First-principles data

Task: estimate the r2SCAN result for hexagonal yttrium telluride (YTe) in P63/mmc.
Answer: E_form -1.57 eV atom⁻¹

Task: estimate the MACE-MPA-0 (machine-learned potential) result for tetragonal intermetallic CrPt4Cu3 in I4/mmm (remark: without LO-TO splitting).
Answer: top zone-centre optical mode 236 cm^-1

Task: estimate the MACE-MPA-0 (machine-learned potential) result for monoclinic intermetallic Mn3Ag5 in P2/m.
Answer: arithmetic mean of the Voigt and Reuss shear moduli 28.63 GPa, polycrystalline Young's modulus (Hill) 77.46 GPa, highest phonon frequency at q = 0 for the cell used in the calculation 184.9 cm^-1, Hill-averaged Poisson ratio 0.353, longitudinal wave speed cL in a polycrystal 3.827 km/s and transverse elastic wave velocity in the polycrystal 1.826 km/s

Task: estimate the PET-OMat-S (machine-learned potential) result for PtNi2Ge4 in R-3m.
Answer: atomic volume 15.7 Å^3/atom

Task: estimate the rVV10 result for monoclinic C2N4O4S3 in C2/c.
Answer: electron band mass 2.88 m_e

Q: What does LDA give for epsilon-CoSi (uniaxial strain ε = +2% along [111])?
A: The atomic volume is 10.5 Å^3/atom.

Task: estimate the HSE06 result for trigonal Mn6CO2 in P-31m (at a pressure of 10 GPa).
Answer: computed band gap 0.00 eV

Q: What does WC give for NaAgTlPO4 in I-4 (on the lattice of KNaTlPO4)?
A: The orientationally averaged effective hole mass (harmonic average) is 2.117 m_e.

Task: estimate the r2SCAN result for monoclinic intermetallic Co2NiCu2 in C2/m.
Answer: electronic DOS in a window of about ±0.2 eV centered on the Fermi energy 0.705 states/eV per atom, spin polarization near the Fermi level -60.01 % and maximum atom-resolved spin moment 1.895 Bohr magnetons

Task: estimate the PET-OMat-S (machine-learned potential) result for orthorhombic HgGe2SnSe4 in Cmmm.
Answer: lowest q = 0 optical phonon frequency ν_opt (minus sign if imaginary) -118.3 cm^-1

Q: What does SCAN+rVV10 give for monoclinic zirconium sulfide (ZrS3) in P21/m (uniaxially strained by -2.25% along [001], zero transverse strain)?
A: The orientationally averaged effective hole mass (harmonic average) is 0.722 m_e.
Experimentally, unstrained ZrS3 (P21/m) has a hole mass of 0.49 m_e (along a, nano-ARPES).

Task: estimate the rVV10 result for monoclinic C6H4ClNO in P21.
Answer: atomic volume 11.4 Å^3/atom

Task: estimate the PBEsol result for tetragonal intermetallic Mn2PdAl3 in P4/mmm (moments aligned ferromagnetically).
Answer: cell length a 2.794 Å, c lattice constant 10.10 Å, theoretical density 6.265 g/cm³ and mean nearest-neighbor separation 2.580 Å

Task: estimate the SevenNet-0 (machine-learned potential) result for cubic intermetallic ReNi7 in Fm-3m.
Answer: E_form -0.05 eV atom⁻¹

Q: What does rev-vdW-DF2 give for monoclinic In2SSeTe in Pm?
A: The atomic volume is 28.9 Å^3/atom.

Task: estimate the vdW-DF result for Pd8TeS in P-4.
Answer: electronic DOS in a window of about ±0.2 eV centered on the Fermi energy 0.481 states/eV per atom